Within GGA-PBE, CdFe2F6 [No. 12] is found to have a maximum magnetic moment on an individual atom of 3.42 Bohr magnetons, a saturation magnetic polarisation Js of 0.00 T and a min(E_non-FM) − EFM of -7 meV per magnetic atom.

Within r²SCAN+U, KNaCoO3 [No. 15] is found to have a volumetric mass density of 3.52 g/cm^3 and a ΔE vs. competing phases of 31 meV/atom.

Within r2SCAN meta-GGA, ZrTi4Zn2 [No. 139] is found to have a maximum magnetic moment on an individual atom of 0.92 Bohr magnetons, a saturation magnetic polarisation Js of 0.00 T, a magnitude of the spin polarization at the Fermi level of 0.0 % and a min(E_non-FM) − EFM of -32.9 meV per magnetic atom.

Within HSE06 hybrid DFT, SbAsF8 [No. 1] is found to have a theoretical direct band gap of 6.07 eV.

Experimentally, RbVO3 (Pbcm) has a band gap of 3.1 eV (powder, 295 K, diffuse reflectance). rubidium metavanadate [No. 57] was studied in HSE06 hybrid DFT, where its theoretical energy gap equals 4.7 eV.

K5As2 [No. 166] was studied in r²SCAN+rVV10, where its average volume per atom equals 35 A^3/atom.

Within r²SCAN+rVV10, dysprosium metaborate [No. 15] is found to have an average volume per atom of 9 A^3/atom.

Within GGA-PBE, minrecordite (CaZn(CO3)2) is found to have an average volume per atom of 11 A^3/atom.

Within HSE06 hybrid DFT, ThBe2C2 [No. 164] is found to have a theoretical direct band gap of 0.87 eV.

Within r²SCAN+rVV10, ZrIBr [R-3m] is found to have an exfoliation energy normalised by in-plane area of 17.1 meV/Å².

RuReO4 [No. 13] was studied in r2SCAN meta-GGA, where its magnetic moment equals 0.2 μB per atom.

Within r²SCAN+rVV10, pilsenite (Bi4Te3) is found to have a theoretical energy gap of 0.0 eV.

Within r²SCAN+U, ferric vanadate [No. 109] is found to have a max. AM spin splitting of 0.62 eV, an average AM spin splitting of 0.107 eV and an energy of the lowest non-altermagnetic order relative to the lowest altermagnetic order of 22.4 meV per magnetic atom.

TiCrRuGe [No. 216] was studied in GGA-PBE, where its average volume per atom equals 14 A^3/atom.

WReOsB [No. 36] was studied in r2SCAN meta-GGA, where its magnetic moment equals 0.0 μB per atom.

Experiment gives LaNi3 (R-3m) a formation enthalpy of -84.1 kJ/mol. Within GGA-PBE, LaNi3 [R-3m] is found to have a ΔEf of -0.3 eV per atom.

Within r²SCAN+U, CdFeF4 [No. 13] is found to have a ΔEf of -2.5 eV per atom.

Within r2SCAN meta-GGA, Ba3WB2O9 [No. 1] is found to have a bulk modulus K of 57 GPa.

Cs2TeF6 [No. 164] was studied in r2SCAN meta-GGA, where its ΔEf equals -2.6 eV per atom.

Within r2SCAN meta-GGA, BaHg2Sn2 [No. 136] is found to have a volumetric mass density of 8.61 g/cm^3, a ΔE vs. competing phases of 108 meV/atom, a cohesive energy of 2.26 eV per atom and a density of states at the Fermi level of 0.50 per eV per atom.

La3GeN [P4/mmm] was studied in r2SCAN meta-GGA, where its ΔEf equals -1.0 eV per atom.

Within r²SCAN+D4, ArCuSe [No. 129] is found to have an average volume per atom of 26 A^3/atom.

Within HSE06 hybrid DFT, BaCuO2I [No. 63] is found to have a theoretical direct band gap of 1.46 eV and a volumetric mass density of 4.97 g/cm^3.

Within r²SCAN+U, Ba2CrF6 [P-1] is found to have a volumetric mass density of 5.27 g/cm^3.

TmMg3 [No. 221] was studied in GGA-PBE, where its ΔEf equals 0.0 eV per atom.

Within PBE0, RbCuF4 [No. 84] is found to have a theoretical direct band gap of 5.24 eV, a volumetric mass density of 2.19 g/cm^3 and a ΔE vs. competing phases of 38 meV/atom.

Within r2SCAN meta-GGA, CaBeSiO4 [No. 2] is found to have a magnetic moment of 0.0 μB per atom.

lutetium oxysulfate [No. 15] was studied in r²SCAN+rVV10, where its ΔEf equals -3.0 eV per atom.

MnAuCl5 [No. 79] was studied in r²SCAN+U, where its average volume per atom equals 37 A^3/atom.

Within r2SCAN meta-GGA, ScV4C5 [R-3m] is found to have a bulk modulus K of 284 GPa.

Within GGA-PBE, YCrV2O6 [No. 15] is found to have a maximum magnetic moment on an individual atom of 2.37 Bohr magnetons, a saturation magnetic polarisation Js of 0.00 T and a min(E_non-FM) − EFM of -6 meV per magnetic atom.

Cs3EuCl6 [P21/c] was studied in GGA-PBE, where its maximum magnetic moment on an individual atom equals 6.17 Bohr magnetons, its saturation magnetic polarisation Js equals 0.17 T and its min(E_non-FM) − EFM equals 0.0 meV per magnetic atom.